First-principles data

CsCl-type RuV, Sc atom occupying a vanadium lattice site (Sc_V), 1-in-16 replacement / WC (remark: doubtful: it includes the strain energy of another functional's geometry) / substitution energy: -0.92 eV
ordered TiW0.5Mo0.5Te4 (Pmm2, No. 25), neutral Te monovacancy (V_Te) (next to 1 Mo and 2 Ti), supercell size: 24 atoms, reference: pure elements / HSE06 (remark: doubtful: it includes the strain energy of another functional's geometry) / defect formation energy: 1.36 eV
KFeAgF6 (C2), (100) surface, 5.9 Å film / optB88-vdW / net moment: 0.44 μB/atom
ordered In0.75Al0.25Sb (Pm, No. 6) / GW (G0W0 from r2SCAN) / calculated widest gap near the Fermi level: 0.615 eV / calculated gap between filled and empty levels: 0.615 eV
Al2PtCa (R3m, No. 160) / PBEsol / density of states within about 0.2 eV of the Fermi level: 0.408 states/eV per atom / mean Fermi velocity: 6.918 10⁵ m/s / shear modulus (Hill average): 42.99 GPa / Young's modulus (Hill average): 107.1 GPa / elastic constant C11: 178.4 GPa / elastic constant C12: 68.23 GPa
Mg2FeO4 (I41/amd), neutral N interstitial, 28-atom cell, from the pure elements / HSE06 (remark: doubtful: it includes the strain energy of another functional's geometry) / defect formation energy: -1.40 eV
SnMgCa (P4/nmm, No. 129), As atom occupying a Sn lattice site (As_Sn), 1-in-8 replacement / PBEsol+D3 (remark: doubtful: it includes the strain energy of another functional's geometry) / substitution energy: -0.49 eV
PtSbSe (P2_13, No. 198), (001) facet, thickness t = 6.3 Å / SOGGA (remark: doubtful: it includes the strain energy of another functional's geometry) / surface energy: 0.72 J/m2
L10 PtCo, Y atom occupying a Pt lattice site (Y_Pt), 1-in-16 replacement / r2SCAN / substitution energy: 0.29 eV
ordered In0.8Al0.2P0.6Sb0.4 (Imm2, No. 44) / MACE-MPA-0 (machine-learned potential) / energy of formation: -0.20 eV/atom
Ni5PdCo2 (R3m, No. 160) / r2SCAN / volume: 11.2 Å³/atom
W3V2CN4 (P3m1, No. 156), neutral W monovacancy (v_W) (site 3 of 3), supercell size: 40 atoms, reference: pure elements / r2SCAN+SOC (remark: doubtful: it includes the strain energy of another functional's geometry) / defect formation energy: -1.67 eV
Pd5MnS (P4/mmm, No. 123), Mg atom occupying a Mn lattice site (Mg_Mn), 1-in-4 replacement / r2SCAN+rVV10 / density of states within about 0.4 eV of the Fermi level: 0.375 states/eV per atom / spin polarisation near the Fermi level: 9.93 % / net spin moment of the cell: 14.94 μB / largest spin moment on one atom: 4.397 μB
MnAlSi (Pnma), neutral Al vacancy, 24-atom cell / PBEsol (remark: doubtful: the cell isn't fully relaxed) / net spin moment of the cell: 2.875 μB / largest spin moment on one atom: 0.595 μB
Mg2PdAu8 (C2/m), (110) surface, 11.6 Å film / HISS (remark: doubtful: it includes the strain energy of another functional's geometry) / surface energy: 1.24 J/m2
PdCo5 (P4/mmm, No. 123) / MEAM (force field) / elastic constant C44: 118.8 GPa / Poisson's ratio (Hill average): 0.297 / longitudinal speed of sound in a polycrystal: 6.091 km/s / transverse speed of sound in a polycrystal: 3.275 km/s / elastic Debye temperature: 479.2 K
Pd9FeZr2 (P4/mmm, No. 123) / r2SCAN / density of states within about 0.4 eV of the Fermi level: 0.348 states/eV per atom / spin polarisation near the Fermi level: -24.60 % / largest spin moment on one atom: 3.699 μB
Fe4ZrSi2 (P4_2/mnm, No. 136), (001) facet, thickness t = 3.7 Å / r2SCAN / work function: 4.69 eV
cerium gallate (R-3c, No. 167) / MVS / calculated band gap: 0.83 eV
BiGa3 (P4mm, No. 99), Sb atom occupying a Bi lattice site (Sb_Bi), 1-in-8 replacement / SG4 / density of states within about 0.4 eV of the Fermi level: 0.468 states/eV per atom
Sn2InAu8 (C2/m, No. 12), (100) facet, thickness t = 7.4 Å / r2SCAN / density of states within about 0.2 eV of the Fermi level: 0.370 states/eV per atom
Al2Mo3Nb3C4 (P3m1, No. 156), neutral interstitial Al (Al_i), 48 atoms per supercell / optB88-vdW (remark: doubtful: the cells may differ in a second way, such as a distortion that only some of them made, so their differences needn't come from the stated change) / density of states within about 0.4 eV of the Fermi level: 0.536 states/eV per atom
L10 PtV / PET-OMat-S (machine-learned potential) / volume: 14.3 Å³/atom; vs experiment: volume 14.08 Å³/atom (diffraction)
antimony trisulfide (P-1, No. 2) / r2SCAN+rVV10 / calculated widest gap near the Fermi level: 2.070 eV / calculated gap between filled and empty levels: 2.070 eV; vs experiment: Sb2S3 (Pnma): band gap 1.7 eV (0 K)